We ran LDA+U on TiSiO4 in F-43m (remark: doubtful) and found that its CBM effective mass is 5.19 m_0.

When Na2CaZrO4 in P-1 is calculated with DFT-PBEsol, the energy relative to the ordered C2/m structure is -11.44 meV/atom.

When TaNb2B2 in P4/mbm (+4.5% biaxial strain in the (001) plane) is calculated with DFT-r2SCAN, the V/N is 13.5 Å^3/atom.

We ran SevenNet-0 (machine-learned potential) on rhombohedral CuScO2 (at 6 GPa) and found that its V/N is 12.4 Å^3/atom. Measurements on CuScO2 (R-3m) at ambient pressure find a volume of 12.75 Å³/atom (diffraction).

When InOBr in Pmmn (+4.5% uniaxial strain along [010]) is calculated with HSE06@PBE, the computed Eg (direct) is 3.011 eV.

When MoCoB in Pnma (+1% biaxial strain in the (010) plane) is calculated with DFT-PBE, the V/N is 10.3 Å^3/atom. Measurements on unstrained MoCoB (Pnma) find a volume of 10.39 Å³/atom (diffraction).

We ran PET-OMat-S (machine-learned potential) on α-WP2 (-1.6% uniaxial strain along [010]) and found that its V/N is 14.8 Å^3/atom. Experiment gives unstrained WP2 (C2/m) a volume of 14.60 Å³/atom (diffraction).

When RbKAu2 in Fm-3m (at 4 GPa) is calculated with optB88-vdW (remark: without LO-TO splitting), the ω_max(Γ) is 158 cm⁻¹.

We ran HSE06@PBE on InB2N3 in Fmm2 and found that its computed Eg (direct) is 4.228 eV.

When beta-quartz GeO2 is calculated with AM05 (remark: doubtful: it includes the strain energy of another functional's geometry), the ΔHf is -1.54 eV atom⁻¹. Experiment gives GeO2 (quartz type, P3121) a formation enthalpy of -131.7 kcal/mol.

When CuInI4 in P-3m1 (-1.2% biaxial strain in the (0001) plane) is calculated with PBE+D3(BJ), the lattice strain Δd/d0 of the (0001) planes is 1.264 %.

We ran DFT-PBE on wurtzite InN in P63mc (-2.25% biaxial strain in the (0001) plane) and found that its computed band gap is 0.00 eV. When unstrained InN (P63mc) is measured, the band gap is 0.7 eV (approximate).

When BaSrTiZrO6 in F-43m is calculated with DFT-PBEsol, the computed band gap is 2.36 eV.

When monoclinic NaOH in P21/m (-2% biaxial strain in the (001) plane) is calculated with DFT-PBEsol, the V/N is 10.0 Å^3/atom. Experiment gives unstrained NaOH (P21/m) a volume of 10.98 Å³/atom (diffraction).

When In6PAs2Sb3 in Cm (+1% biaxial strain in the (100) plane) is calculated with MACE-MPA-0 (machine-learned potential), the E_strain is 1.201 meV/atom and the mean in-plane stress σ∥ (positive = tensile) is 0.727 GPa.

When ordered Mg0.5Cd0.5S in P3m1 (+1% uniaxial strain along [1-100], other dimensions held) is calculated with HSE06@PBE, the computed band gap is 2.79 eV.

When Ca6O4SeS in P-3m1 is calculated with SevenNet-0 (machine-learned potential), the B0 is 72 GPa.

We ran DFT-PBEsol on ordered In0.5Ga0.5As in P-4m2 (on the lattice of InGaP2) and found that its Hill shear modulus is 31.76 GPa, its polycrystalline Young's modulus (Hill) is 86.29 GPa, its stiffness matrix element C11 is 153.8 GPa, its stiffness matrix element C12 is 61.88 GPa and its stiffness matrix element C13 is 88.02 GPa.

When Au2CdSnSe4 in I-42m is calculated with PBE+D3(BJ), the computed band gap is 0.00 eV.

We ran revPBE on In3PAs2 in Imm2 (remark: doubtful: so small a gap may close between the k-points) and found that its computed band gap is 0.07 eV. Experiment gives In3PAs2 (alloy, F-43m) a band gap of 0.7 eV (0 K, transmission edge and photoluminescence).

When AlNbC2 in P3m1 is calculated with PET-OMat-S (machine-learned potential), the stiffness matrix element C44 is 67.40 GPa.

We ran MACE-MPA-0 (machine-learned potential) on Ca2WTeO8 in I-4 and found that its V/N is 13.7 Å^3/atom.

We ran DFT-PBE on HgSnSeTe in R3m and found that its V/N is 28.5 Å^3/atom.

When NaCl-type GdS is calculated with DFT-PBEsol, the length of lattice vector a is 5.521 Å, the crystallographic density Dx is 7.472 g/cm³ and the average nearest-neighbor distance ⟨dNN⟩ is 2.760 Å. In the lab, it shows a = 5.56 Å (NaCl structure) and a density of 7.26 g/cm³ (cubic).

We ran DFT-PBEsol on HfTi2NbN4 in P4mm (+0.75% biaxial strain in the (100) plane) and found that its V/N is 10.3 Å^3/atom.

When Ge3S2Se in Immm is calculated with optB88-vdW, the V/N is 22.0 Å^3/atom.

We ran PET-OMAD-S (machine-learned potential) on NbTiGe2 in Cmmm and found that its V/N is 16.1 Å^3/atom.

We ran HSE06@PBE on BaSi6N8 in Imm2 and found that its computed band gap is 4.59 eV.

When MoN in P63/mmc (on the lattice of NbN) is calculated with MACE-MPA-0 (machine-learned potential), the lowest optical phonon frequency at Γ (imaginary shown as negative) is -43.92 cm⁻¹.

When ordered Ta0.375Nb0.625N in P3m1 (+0.5% uniaxial strain along [0001]) is calculated with DFT-PBE, the density of states N(E) averaged over approximately EF ± 0.4 eV is 0.099 states/eV per atom.

We ran MACE-MPA-0 (machine-learned potential) on In2GaAlSe6 in P-6m2 and found that its lowest optical phonon frequency at Γ (imaginary shown as negative) is -82.00 cm⁻¹.

We ran PW91 on rutile TiO2 (at 3 GPa) (remark: doubtful) and found that its CBM effective mass is 0.88 m_0. In experiments on TiO2 (anatase, I41/amd) at ambient pressure, the electron mass is 1 m_e (approximate).